Simulation summary

formula; symmetry; lab value; functional; volume after relaxation with a machine-learning interatomic potential instead of DFT [A^3/atom]; energy of formation ΔEf from a machine-learned interatomic potential at the geometry optimized with that potential rather than DFT [eV per atom]; MLIP energy above competing phases (MLIP-relaxed structure, no DFT relaxation) [meV atom⁻¹]
Ti2MoSn; F-43m; -; a learned potential, on a structure that the potential relaxed and DFT didn't; 17.07; -0.135; 226
Ca2CoZn2As3; P63/mmc; -; a learned potential, on a structure that the potential relaxed and DFT didn't; 20.35; -0.727; 93
Pd2SiS4; P4/nmm; -; a learned potential, on a structure that the potential relaxed and DFT didn't; 19.95; -0.526; 68
Al2Te3; P1; Al2Te3 (phase not stated): formation enthalpy = -76.2 kcal/mol (298 K, calorimetry); a learned potential, on a structure that the potential relaxed and DFT didn't; 31.19; -0.530; 37
AgFeSeO4; R-3; -; a learned potential, on a structure that the potential relaxed and DFT didn't; 13.44; -0.920; 174
NbTe2; Pm; NbTe2 (C2/m): volume = 26.20 Å³/atom (diffraction); a learned potential, on a structure that the potential relaxed and DFT didn't; 26.22; -0.413; 150
FeRhO3; P63/mmc; -; a learned potential, on a structure that the potential relaxed and DFT didn't; 10.56; -1.282; 32
MnHf2N2; P4/nmm; -; a learned potential, on a structure that the potential relaxed and DFT didn't; 11.99; -1.455; 70